Simulation summary

- tetragonal NiRu2Ti in P4/mmm: LDA calculated band gap 0.00 eV
- triclinic GeP3SbSiZn2 in P1: r2SCAN+rVV10 hole mass (harmonic mean over directions) 0.215 m_e
- monoclinic AgBi2FO3 in P2_1/m, (010) facet, 7.1 Å thick layer: r2SCAN+D4 electron affinity 2.68 eV
- tetragonal PScSe in P4/nmm, arsenic substituting for phosphorus, dopant: As, 12.5%: HSE06 calculated widest gap near the Fermi level 0.402 eV, calculated gap between filled and empty levels 0.402 eV
- monoclinic BaGaLiP2 in C2/m: GGA-PBEsol bulk modulus 49 GPa
- cubic AgZnZr6 in Pm-3: GGA-PBEsol calculated band gap 0.00 eV
- monoclinic Ge3Hf4Mo in C2/c, zinc substituting for germanium (next to 2 Ge and 8 Hf), 1-in-12 replacement: r²SCAN substitution energy 0.94 eV
- TaNb4C5 in R-3m, neutral C vacancy (site 2 of 3), 40-atom cell, from the pure elements: r²SCAN formation energy 0.46 eV
- Sb2Se3S in Cm: r2SCAN+D4 (remark: doubtful: it includes the strain energy of another functional's geometry) energy of mixing from SbSe2 and SbS2 in the C2/m structure -2.366 meV/atom
- monoclinic Nb2Se4Ta3 in Cm: GGA-PBEsol formation energy -0.63 eV per atom
- Si7Ge3Sn4 in P1, neutral Ge vacancy (next to 3 Si and 1 Sn), 28-atom cell, from the pure elements: MACE-MPA-0 (machine-learned potential) (remark: doubtful: a label or description may not fit the structure that was computed) formation energy 0.58 eV
- CaPtGe in P213: PET-OMat-S (machine-learned potential) volume 23.1 Å³ per atom; vs measured: CaPtGe (Pnma): volume = 19.59 Å³/atom (diffraction)
- cubic Cr4HfW in F-43m, manganese substituting for chromium, 1-in-16 replacement: GGA-PBEsol substitution energy -0.14 eV
- GaInSTe, 2D sheet: TASK (remark: doubtful) ionization energy 5.25 eV
- monoclinic AgO2Pd in P2/m: PBEsol+DMFT largest lasting moment of a d shell in the paramagnet 0.014 μB, largest instantaneous moment of a d shell 1.128 μB
- CaAl2Se4 in Cccm: HSE06 calculated widest gap near the Fermi level 3.899 eV, calculated gap between filled and empty levels 3.899 eV